Calculated properties

crystal  symmetry  system  theory  remark  result  experimental value
CuIn₇Se₁₀  P1, triclinic  temperature: 300  Boltzmann equation in r2SCAN  -  mean phonon thermal conductivity at 300 K calculated with the r2SCAN functional 1.47 W m⁻¹ K⁻¹; lowest directional κ_L at 300 K (r2SCAN, phonon BTE) 1.16 W m⁻¹ K⁻¹; anisotropy factor κ_lat(max)/κ_lat(min) at T = 300 K from the BTE with the r2SCAN meta-GGA 1.52; mean relative phonon linewidth at 300 K (BTE, r2SCAN) 2.23 %; proportion of κ_L due to wave-like phonon tunnelling at 300 K (Boltzmann equation, r2SCAN) 6.52 %  -
Rb₂TiTe₅  I4/mcm, tetragonal  -  DFT-HSE06  -  calculated band-gap energy 1.37 eV  -
Sc₃ZrN₄  Pm-3m, cubic  spin-orbit: if heavy  DFT-r2SCAN  -  minimum over directions of the phonon-limited resistivity ρ at 300 K (r2SCAN, with SOC correction if any) 11.74 μΩ·cm; resistivity anisotropy ρ_max/ρ_min (r2SCAN, with any spin-orbit correction) 1.00; resistivity due to phonon scattering at 77 K, calculated with Ziman's formula 0.45 μΩ·cm; temperature coefficient of the phonon-limited resistivity at 300 K (r2SCAN, with any spin-orbit correction) 0.523 % per K; Drude relaxation time at 300 K (r2SCAN, with any spin-orbit correction) 16.9 fs; bare plasma frequency from the r2SCAN functional, after any correction for spin-orbit effects 4.96 eV  -
VW₂Se₂S₂  P-1, triclinic  -  r2SCAN+rVV10  -  formation energy per atom -0.72 eV atom⁻¹  -
Hf3C2N  Immm  -  DFT-r2SCAN  -  formation energy per atom -1.45 eV atom⁻¹  -
strontium peroxide  I4/mmm, tetragonal  -  PBE0  without LO-TO splitting  highest optical phonon frequency at Γ 978 cm-1  highest zone-centre phonon 865 cm⁻¹ (powder, Raman)
IST  Immm, orthorhombic  (010)-oriented surface  r2SCAN+rVV10  -  E_surf 0.43 J m⁻²  -
Sr3PbTe4  Pm-3m  -  r2SCAN+rVV10  -  mean atomic volume 36.4 Å3/atom  -
Bi2SeS2  Pnma  gap: HSE06, wavelength: 365, period: 100, width: 30, height: 113  r2SCAN with the gap of HSE06, with independent particles  -  film n at 365 nm 4.30; optical constant k of the film at 365 nm 2.28  -
Cs₇Lu₃Ga₄HfO₁₆  P-4, tetragonal  (111)-oriented surface  DFT-r2SCAN  -  E_surf 0.69 J m⁻²  -
molybdenum ditelluride  P6₃/mmc, hexagonal  -  strained cells' levels (r2SCAN, without spin-orbit coupling)  -  DP constant for holes 4.3 eV  -
PtGa  P6₃/mmc, hexagonal  (21-30)-oriented surface  DFT-r2SCAN  -  E_surf 1.24 J m⁻²  -
VSiO₃  R-3, rhombohedral  temperature: 300  DFT-HSE06  without scattering by spins  highest principal lattice thermal conductivity at 300 K from the Peierls–Boltzmann equation with the HSE06 hybrid functional 33.37 W m⁻¹ K⁻¹; isotopically pure mean κ_L at 300 K (HSE06, BTE) 32.88 W m⁻¹ K⁻¹; a-axis lattice thermal conductivity at 300 K (BTE, HSE06) 33.37 W m⁻¹ K⁻¹; phononic thermal conductivity κ_ph parallel to the crystallographic b axis at 300 K from the BTE at the HSE06 level 33.37 W m⁻¹ K⁻¹; κ_L,c (300 K, BTE, HSE06) 31.65 W m⁻¹ K⁻¹  -
rhombohedral NiF3  R-3c  -  DFT-r2SCAN  -  shear modulus μ 41 GPa; tensile modulus 101 GPa  -
NaSnS2  R-3m  -  r2SCAN+rVV10  -  mean atomic volume 21.6 Å3/atom  -
hafnium oxide  Pbca, orthorhombic  -  Slack's formula on r2SCAN's elastic constants  -  lattice thermal conductivity at 300 K from the Slack model 7.0 W m⁻¹ K⁻¹  HfO2 (phase not stated): thermal conductivity 1.14 W/(m K) (298 to 698 K)
Na₃Ag₂AuS₃  Fddd, orthorhombic  -  r2SCANh, of the electrons alone, at long wavelengths  -  Δn 0.102; RI 2.128  -
Ti₃SnO₈  Pm, monoclinic  -  B3LYP  -  electronic dielectric constant 4.73; frequency of the lowest-lying optic mode at the zone centre -31 cm-1; highest phonon frequency at Γ with the non-analytical term correction 848 cm-1  -
Cu3Zn2Ga  P4/mmm  -  DFT-PBEsol  -  total magnetic moment per atom 0.00 μB per atom  -
BiRh₃S₆  P-31c, trigonal  temperature: 900, bands: hse06, carriers: holes, doping: 19  strained cells' levels (r2SCAN, without spin-orbit coupling)  -  DP constant for holes 0.7 eV  -
Ti4Sb2O  I4/mmm  -  DFT-r2SCAN  -  highest magnetic moment on any atom 0.86 μ_B; J_s 0.00 T; magnitude of the spin polarisation P at the Fermi energy 0.00 %; energy advantage of parallel spin alignment over the best alternative arrangement -43 meV per magnetic atom  -
Sb4B2O9  P21  gap: HSE06, wavelength: 589, thickness: 500  r2SCAN with independent particles and HSE06's gap  -  spread in the absorption edge across light polarizations 0.33 eV; absorption coefficient at 589 nm 0.00 per μm; theoretical maximum solar cell efficiency for a film 500 nm thick 0.0 %; ε_∞ (IPA) 2.79; Abbe value 23.8  -
Tl₂ZrTa₂WO₁₁  P-1, triclinic  (01-1)-oriented surface  DFT-r2SCAN  -  E_surf 0.74 J m⁻²  -
TlAuTe  Pbca, orthorhombic  (100)-oriented surface  DFT-r2SCAN  -  ionisation energy 4.01 eV  -